Computed values

With DD-RSH-CAM, we obtain for ordered Ga0.75Al0.25N (Pm) a calculated electronic band gap from the dielectric-dependent range-separated hybrid DD-RSH-CAM of 4.31 eV. In experiments on Ga0.75Al0.25N (alloy, P63mc), the band gap is 3.95 eV (film, 106 nm, 300 K, spectroscopic ellipsometry).

With r2SCAN+rVV10, we obtain for Gd(SH)S (P21/c) a magnetization M of 0.00 μ_B/atom.

Calculations on the (110) facet of sphalerite (ZnS) with RPBE yield an energy of hydrogen adsorption with the revised Perdew–Burke–Ernzerhof (RPBE) functional of 1.68 eV.

With r2SCAN+rVV10, we obtain for Sc3SbTe2(311) surface (Cmcm) a surface energy of 1.02 J/m2.

With r2SCAN meta-GGA, we obtain for ZrInAl (I41/amd) a V/N of 19.9 Å3/atom.

Calculations on Cs3Ag2F6 (C2/c) with r2SCAN+rVV10 yield a formation energy per atom of -2.23 eV per atom.

With r2SCAN meta-GGA, we obtain for Nb8Rh23Al (P4/mmm) a G-modulus of 145 GPa and an elastic modulus (E) of 369 GPa.

With r2SCAN meta-GGA, we obtain for CrVO4-type InPO4 a V/N of 12.1 Å3/atom. Experimentally, it has a volume of 11.75 Å³/atom (diffraction).

Calculations on YIr2Si2 (I4/mmm) with r2SCAN meta-GGA yield a V/N of 16.4 Å3/atom. In experiments on YIr2Si2 (P4/nmm), the volume is 16.12 Å³/atom (293 K, diffraction).

With r2SCAN (on a learned potential's structures, which DFT didn't relax again where its forces were small, with any size correction from that potential's own relaxations), we obtain for Ba3Fe3SbSi2O14 (P321) (ion: Cu, by: interstitial, directions: 1) a migration energy Em of Cu_i along the easiest route of 0.92 eV.

Calculations on RhPdB(010) surface (Fdd2) (sites: 1) with RPA, on RPBE's structures yield an adsorption energy ΔE_ads of H at the random-phase approximation (RPA) level of -0.45 eV.

Calculations on RuAsS (P21) with r2SCAN+rVV10 yield a magnetization M of 0.00 μ_B/atom.